Computed values

crystal; space group; theory; result; experiment
Al2FeTe4; R-3m; r2SCAN+rVV10; "shear modulus 18 GPa; tensile modulus 44 GPa"; -
Mg2SiSb2Te; I-4m2; r2SCAN+rVV10; formation energy -0.34 eV/atom; -
MoCd8Hg2LiS12; P1; r2SCAN+rVV10; formation energy -0.64 eV/atom; -
Be3MgTe4; P6_3mc; r2SCAN+rVV10; total magnetic moment per atom 0.00 μ_B/atom; -
Hf2ZnN3; R3m; r2SCAN; formation energy -1.39 eV/atom; -
double perovskite WMgCa2O6; -; r2SCAN; atomic volume 11.5 Å³/atom; volume 11.60 Å³/atom (293 K, diffraction)
RhAuS2; R-3m; r2SCAN+rVV10; calculated minimum direct band gap 1.35 eV; -
MoRu2; P63/mmc; r2SCAN; B_0 308 GPa; -
IrZrSb(100) surface; F-43m; r2SCAN; surface energy per unit area 1.97 J/m2; -
YRb3TeO6; R-3c; PBEsol; B_0 48 GPa; -
CdPbGeS4; I-4; r2SCAN; total magnetic moment per atom 0.00 μ_B/atom; -
MgZn4S5; Imm2; HSE06; calculated energy gap 3.31 eV; -